When MnP-type tungsten phosphide [Pnma, no. 62] is calculated with TPSS, the near-Fermi-level density of states (DOS, window half-width ≈ 0.2 eV) is 0.397 states/eV per atom.
When scandium digermanide [Cmcm, no. 63] (-2.4% (001) biaxial strain, out-of-plane dimension fixed) is calculated with HSE06, the near-Fermi-level density of states (DOS, window half-width ≈ 0.2 eV) is 0.285 states/eV per atom, the E_strained − E_unstrained is 13.87 meV per atom and the direction-averaged in-plane stress σip (positive for tension) is -5.461 GPa.
We ran LDA on Mo2VSiN2 [P4mm, no. 99] and found that its near-Fermi-level density of states (DOS, window half-width ≈ 0.2 eV) is 0.628 states/eV per atom.
When zeta-Ti4N3 is calculated with r2SCAN, the near-Fermi-level density of states (DOS, window half-width ≈ 0.2 eV) is 0.493 states/eV per atom.
We ran MS2 on ordered Ta0.5Nb0.5W0.5Mo0.5 [F-43m, no. 216] and found that its near-Fermi-level density of states (DOS, window half-width ≈ 0.2 eV) is 0.617 states/eV per atom and its average vF is 7.643 10⁵ m/s.
We ran TPSS on CoNb2 [I4/mcm, no. 140] and found that its near-Fermi-level density of states (DOS, window half-width ≈ 0.2 eV) is 0.892 states/eV per atom.
When Ga3ZnIr4Ca2 [P-4m2, no. 115] is calculated with r2SCAN+rVV10, the near-Fermi-level density of states (DOS, window half-width ≈ 0.2 eV) is 0.321 states/eV per atom.
When CeIrGe3 [I4mm] is calculated with HISS, the near-Fermi-level density of states (DOS, window half-width ≈ 0.2 eV) is 0.204 states/eV per atom, the spin polarization ratio near the Fermi energy is -3.36 % and the largest local magnetic moment (spin contribution) is 0.993 μ_B. In experiments on it, the ordered moment is 0.62 μB (for Ce, 1.5 K, powder neutron diffraction).
We ran WC on CoRh4Mo3 [Cmm2, no. 35] and found that its near-Fermi-level density of states (DOS, window half-width ≈ 0.2 eV) is 1.098 states/eV per atom.
We ran MGGAC on CCrMo [P3m1, no. 156] and found that its near-Fermi-level density of states (DOS, window half-width ≈ 0.2 eV) is 0.676 states/eV per atom.
When Ti2ZrSe4Te2 [P-3m1] is calculated with vdW-DF2, the near-Fermi-level density of states (DOS, window half-width ≈ 0.2 eV) is 0.368 states/eV per atom.
We ran r2SCAN on Co4Pt5Cu [P4/mmm] (+3% biaxial strain in the (001) plane) and found that its near-Fermi-level density of states (DOS, window half-width ≈ 0.2 eV) is 0.793 states/eV per atom, its spin polarization ratio near the Fermi energy is -64.89 %, its largest local magnetic moment (spin contribution) is 2.237 μ_B, its orbital contribution to the magnetic moment of the most magnetic element is 0.110 μ_B, its E_strained − E_unstrained is 22.32 meV per atom and its direction-averaged in-plane stress σip (positive for tension) is 7.602 GPa.